First-principles data

Crystal & Symmetry & Theory & Result & lab value \\
\hline
Al4InNa3K2Rb6F24 & Cm, No. 8 & DFT-r2SCAN & K0 49 GPa & - \\
ZnIn2Se2S2 & F-43m & DFT-r2SCAN & formation enthalpy -0.76 eV/atom & - \\
CaLaCoNiAl4 & P21/m & DFT-r2SCAN & magnetic moment per atom 0.00 μB/atom & - \\
Ti3Ge(1 1 2) slab & I4/mmm, No. 139 & DFT-r2SCAN & E_surf 1.76 J m-2 & - \\
Cs3SiB11H2 & C2/m & r2SCAN+rVV10 & average volume per atom 14.4 Å^3/atom & - \\
Hf2InSc6As3S9 & P-3m1, No. 164 & DFT-r2SCAN & average volume per atom 24.7 Å^3/atom & - \\
MgZnBe2Te4 & I-4 & DFT-HSE06 & calculated minimum direct energy gap 2.85 eV & - \\
ZnCa2Ba6Se3O18 & P-3m1, No. 164 & DFT-HSE06 & calculated VBM–CBM gap 2.58 eV & - \\
Y4PI5 & C2/m, No. 12 & r2SCAN+rVV10 & D_calc 5.27 g/cm³; energy above the convex hull of competing phases 6 meV per atom; cohesion energy 4.37 eV/atom; density of states at the Fermi level 0.28 per eV per atom & - \\
Ba4MgC4N8F2 & P2_1/c, No. 14 & an estimate of Ce³⁺'s light (PBEsol ΔSCF and a learned potential's force constants) & Ce(III) luminescence Stokes shift (est.) 0.39 eV; predicted full width at half maximum of each of the two Ce³⁺ emission sub-bands at room temperature 255 meV & - \\
V4TiO12 & R-3, No. 148 & DFT-HSE06 & calculated minimum direct energy gap 3.12 eV & - \\
ScCa3Ba3Na3B6N12 & R3m, No. 160 & DFT-r2SCAN & D_calc 3.50 g/cm³; cohesion energy 5.26 eV/atom & - \\
VO2F & P3_121, No. 152 & DFT-HSE06 & average volume per atom 12.5 Å^3/atom & - \\
Sb2Se3 & P-3c1, No. 165 & r2SCAN+D4 & K0 29 GPa & Sb2Se3 (Pnma): bulk modulus = 30 GPa (powder, pressure-volume equation of state) \\
Cu7Zr16N16Se12 & R3m & DFT-r2SCAN & modulus of rigidity 64 GPa; tensile modulus 166 GPa & - \\
Fe3Ni3Tl2Te6 & P-6, No. 174 & DFT-r2SCAN & formation enthalpy -0.17 eV/atom & - \\